Computed values

- NiRhAl2 (P4/mmm, tetragonal): DFT (r2SCAN) (remark: without LO-TO splitting) highest-frequency Γ mode without LO–TO splitting 362 cm⁻¹
- MoTaC2 (P-3m1, trigonal): PET-OMat-S (machine-learned potential) (remark: without LO-TO splitting) highest-frequency Γ mode without LO–TO splitting 641 cm⁻¹
- CrC2 (P6222, hexagonal): DFT-PBEsol (remark: without LO-TO splitting) highest-frequency Γ mode without LO–TO splitting 734 cm⁻¹
- rock-salt SrSe (Fm-3m, cubic): PET-OMAD-S (machine-learned potential) (remark: without LO-TO splitting) highest-frequency Γ mode without LO–TO splitting 135 cm⁻¹ [experimental value: zone-centre TO phonon = 141 cm⁻¹]
- cubic KMgCl3: vdW-DF-cx (remark: without LO-TO splitting) highest-frequency Γ mode without LO–TO splitting 309 cm⁻¹
- YNi2Si2 (I4/mmm): PET-OMAD-S (machine-learned potential) (remark: without LO-TO splitting) highest-frequency Γ mode without LO–TO splitting 382 cm⁻¹
- α-GeTe (R3m, rhombohedral), under an applied pressure of 3 GPa: DFT-PBEsol (remark: without LO-TO splitting) highest-frequency Γ mode without LO–TO splitting 105 cm⁻¹ [experimental value: GeTe (rhombohedral ferroelectric, R3m) at ambient pressure: highest zone-centre phonon = 127 cm⁻¹ (Raman scattering)]
- AlB2-type TiB2 (P6/mmm): DFT-PBEsol (remark: without LO-TO splitting) highest-frequency Γ mode without LO–TO splitting 902 cm⁻¹
- HfNiGe (F-43m, cubic): SCAN (remark: without LO-TO splitting) highest-frequency Γ mode without LO–TO splitting 253 cm⁻¹
- GaAlN2 (P4/mmm, tetragonal), -3% [001] uniaxial strain: DFT (r2SCAN) (remark: without LO-TO splitting) highest-frequency Γ mode without LO–TO splitting 744 cm⁻¹
- rock-salt ZrN (Fm-3m, cubic): DFT-PBEsol (remark: without LO-TO splitting) highest-frequency Γ mode without LO–TO splitting 501 cm⁻¹
- ZrNbSi (P3m1, trigonal): DFT (r2SCAN) (remark: without LO-TO splitting) highest-frequency Γ mode without LO–TO splitting 402 cm⁻¹